Calculated properties

## tetragonal Al5 Fe2 Ti1 in I4/mmm, #139
r2SCAN+rVV10 results
net magnetic moment μ: 0.55 μ_B/atom

## orthorhombic Co2 Fe1 Sb2 Sc1 (010) in Pmn2₁, #31, thickness t = 8.2 Å
PBEsol results
net magnetic moment μ: 0.52 μ_B/atom

## tetragonal Al3 Co1 Rh2 (101) in P4/mmm, #123, thickness t = 11.1 Å
LDA (VWN) results
net magnetic moment μ: 0.00 μ_B/atom

## hexagonal Co1 Cu2 (112̄0) in P6̄m2, #187, thickness t = 6.2 Å
PBEsol results
net magnetic moment μ: 0.56 μ_B/atom

## FePt5 in P4/mmm
SCAN+rVV10 results
net magnetic moment μ: 0.63 μ_B/atom

## tetragonal Co1 Ir5 Rh4 (110) in P4/mmm, #123, thickness t = 7.6 Å
HSE06 results
net magnetic moment μ: 0.78 μ_B/atom

## tetragonal Al1 Mn1 in I4₁/amd, #141
MS1 results
net magnetic moment μ: 1.44 μ_B/atom

## cubic Ag1 Cl6 Cs2 Fe1 (110) in Fm3̄m, #225, thickness t = 14.3 Å
r2SCAN+rVV10 results
remark: not the ground state
net magnetic moment μ: 0.50 μ_B/atom

## Ir4Al, (100) film, about 9 Å thick ({310} on the underlying cubic axes), with Co for the outermost Ir
r2SCAN results
net magnetic moment μ: 0.29 μ_B/atom

## hexagonal Cr1 Pt3 in P6₃/mmc, #194
r2SCAN+rVV10 results
net magnetic moment μ: 0.69 μ_B/atom
experimental value: Cr0.25Pt0.75 (Pm-3m): saturation moment per atom = 0.63 μB (spontaneous magnetization)

## tetragonal As1 S1 U1 (001) in P4/nmm, #129, thickness t = 7.9 Å
TM results
net magnetic moment μ: 0.83 μ_B/atom

## LaFe in R-3m, (11-20) surface, 3.9 Å film
PBEsol results
net magnetic moment μ: 0.35 μ_B/atom

## monoclinic Fe5 O8 (100) in C2/m, #12, thickness t = 4.8 Å
HSE06 results
net magnetic moment μ: 1.08 μ_B/atom

## monoclinic ordered FeCu₂Al₀.₅In₃.₅ in C2, #5
r2SCAN results
net magnetic moment μ: 0.28 μ_B/atom

## hexagonal Co5 Ir1 (101̄0) in P6̄2m, #189, thickness t = 3.8 Å
PBEsol results
net magnetic moment μ: 1.64 μ_B/atom

## monoclinic Ca1 Cl6 Cs1 Mn1 (100) in C2, #5, thickness t = 6.9 Å
r2SCAN results
net magnetic moment μ: 0.44 μ_B/atom

## hexagonal Co1 Ni2 Ru1 (112̄0) in P6̄m2, #187, thickness t = 3.8 Å
BEEF-vdW results
net magnetic moment μ: 0.84 μ_B/atom

## ScFeSi in I4/mmm, (100) surface, 3.8 Å film
PBEsol results
net magnetic moment μ: 0.46 μ_B/atom

## monoclinic Fe5 Ga1 (100) in C2/m, #12, thickness t = 6.9 Å
r2SCAN results
net magnetic moment μ: 2.30 μ_B/atom

## monoclinic Mn1 S6 Te2 in C2/m, #12, 2D slab, 1 ML
HSE06 results
net magnetic moment μ: 0.33 μ_B/atom

## CrSeBr in Pmmn, sheet, 2 layers
LDA results
net magnetic moment μ: 1.00 μ_B/atom

## KMnF3 in P21/m
HSE06 results
remark: not the ground state
net magnetic moment μ: 1.00 μ_B/atom

## cubic Cr1 F6 K2 Na1 (110) in Fm3̄m, #225, thickness t = 8.8 Å
HSE06 results
net magnetic moment μ: 0.30 μ_B/atom

## monoclinic Cl4 Fe1 K1 (001) in P2₁/c, #14, thickness t = 14.6 Å
r2SCAN+rVV10 results
net magnetic moment μ: 0.83 μ_B/atom